With DFT (PBE), we obtain for NbTa2Si6 [C222] (on the lattice of NbV2Si6) a density of states within about 0.2 eV of the Fermi energy of 0.358 states/eV per atom.

With optB88-vdW, we obtain for ScB2N3 [P63/mmc] a density of states within about 0.4 eV of the Fermi energy of 0.223 states/eV per atom.

Measurements on Hf (P63/mmc) find a = 3.195, c = 5.051 Å (α, hcp) and a density of 13.1 g/cm³ (hex). With DFT (PBE), we obtain for hcp hafnium a lattice constant a of 3.210 angstrom, a unit cell dimension c of 5.066 angstrom, a density ρ of 13.11 g cm⁻³ and a mean nearest-neighbour distance of 3.139 angstrom.

With MACE-MPA-0 (machine-learned potential), we obtain for indium(III) oxide (In2O3) [P3121] (biaxial ε∥ = +0.5%, (11-20) plane) an E_strain of 0.457 meV atom⁻¹ and an average in-plane normal stress (+ tensile, − compressive) of 1.138 GPa.

Calculations on NbW2MoS8 [P3m1] (biaxial ε∥ = +0.8%, (0001) plane) with PBE+D3(BJ) yield an average volume per atom of 17.9 Å3/atom.

With DFT (PBE), we obtain for InGaPSb [Cm] an average volume per atom of 28.4 Å3/atom.

When Co0.5Mn0.5B (alloy, Pnma) is measured, the saturation moment per atom is 0.4245 μB (VSM). With revPBE, we obtain for MnCoB2 [Pmn21] a total magnetic moment per atom of 0.47 μ_B/atom.

Calculations on Mn3Fe2TiO8 [C2/m] with PBE+U yield an E_form of -2.18 eV per atom.

With DFT (PBE), we obtain for Mn2NiAuSb2 [R3m] a total magnetic moment per atom of 1.49 μ_B/atom.

Calculations on ZrTiNbN3 [I4mm] (biaxial ε∥ = -0.5%, (001) plane) with DFT (PBE) yield a theoretical energy gap of 0.00 eV.

Calculations on LaYAl2O6 [R32] with r2SCAN meta-GGA (remark: doubtful) yield a harmonic average of the effective mass of holes over crystal directions of 1.005 m0.

Calculations on ThGeSe [I4/mmm] with WC (remark: doubtful) yield a density of states within about 0.2 eV of the Fermi energy of 0.184 states/eV per atom.